Crystal & Space group & Method & Result & lab value \\
\hline
CsFeSe$_2$ & Immm & DFT (r2SCAN) & mean atomic volume 33.0 A^3/atom & - \\
Al2Sn2O5 & P2/c & DFT (r2SCAN) & magnetic moment 0.00 Bohr magnetons per atom & - \\
half-Heusler YNiBi & - & MS2 & magnetic moment 0.00 Bohr magnetons per atom & - \\
YMo$_2$N$_5$ & P4/mmm & DFT (r2SCAN) & formation energy per atom -0.63 eV atom⁻¹ & - \\
SrTaSO7 & P-1 & DFT (r2SCAN) & formation energy per atom -2.47 eV atom⁻¹ & - \\
NbMnC & P4/nmm & DFT (PBEsol) & mean atomic volume 11.3 A^3/atom & - \\
Cs$_4$CaCr$_3$I$_{12}$ & Im$\bar{3}$ & r2SCAN+rVV10 & formation energy per atom -1.26 eV atom⁻¹ & - \\
alpha-manganese(II) sulfate(011) & - & r2SCAN+U & ionisation energy 7.19 eV & - \\
ScW2N5 & P-3 & DFT (r2SCAN) & calculated VBM–CBM gap 0.00 eV & - \\
HfCr$_6$Te & P4/mmm & r2SCAN+rVV10 & magnetic moment 0.76 Bohr magnetons per atom & - \\
LaCu$_2$InO$_5$ & P2$_1$/m & DFT (r2SCAN) & density ρ 6.77 g/cm3; E$_{hull}$ (compound itself excluded from the hull) 115 meV/atom; E$_{coh}$ 4.93 eV atom⁻¹ & - \\
Fe$_3$Sb$_2$ & C2/m & r2SCAN+rVV10 & mean atomic volume 19.0 A^3/atom & - \\
RaOs$_2$O$_6$ & P2$_1$2$_1$2$_1$ & hybrid DFT (HSE06) & calculated VBM–CBM gap 1.79 eV & - \\
LiTcN2 & R3m & DFT (r2SCAN) & mean atomic volume 9.1 A^3/atom & - \\
MgMnVO3 & P3m1 & DFT (r2SCAN) & bulk modulus 173 GPa & - \\
CuAuGe & P4/nmm & DFT (r2SCAN) & formation energy per atom 0.08 eV atom⁻¹ & - \\
BiInTe & P$\bar{3}$m1 & optB86b-vdW & formation energy per atom -0.16 eV atom⁻¹ & - \\
FeNi$_4$GeTe$_2$ & R3m & DFT (r2SCAN) & density ρ 7.51 g/cm3; E$_{coh}$ 4.09 eV atom⁻¹; DOS(E$_F$) 0.513 per eV per atom & - \\
WSe3 & P21/m & r2SCAN+rVV10 & density ρ 7.75 g/cm3; E$_{hull}$ (compound itself excluded from the hull) 214 meV/atom; E$_{coh}$ 4.37 eV atom⁻¹; DOS(E$_F$) 0.23 per eV per atom & - \\
CdZn$_2$TeSe$_2$(33$\bar{1}$) & Cc & r2SCAN+rVV10 & surface energy 0.46 J/m^2 & - \\
Y8MnFe4Sc3O24 & Cc & hybrid DFT (HSE06) & calculated min. direct gap 2.94 eV; calculated SOC-corrected band gap 2.90 eV; density ρ 5.41 g/cm3; E$_{hull}$ (compound itself excluded from the hull) 32 meV/atom & - \\
Sr$_4$FeCu$_2$ZnGe$_4$ & P3m1 & DFT (r2SCAN) & density ρ 5.14 g/cm3; E$_{coh}$ 3.50 eV atom⁻¹; DOS(E$_F$) 0.313 per eV per atom & - \\
InAl$_2$GeO$_6$ & R$\bar{3}$ & r2SCAN+U & density ρ 4.82 g/cm3 & - \\
fluorite-type titanium dihydride & - & DFT (r2SCAN) & formation energy per atom -0.54 eV atom⁻¹ & formation enthalpy = -140 kJ/mol, or -0.483 eV per atom \\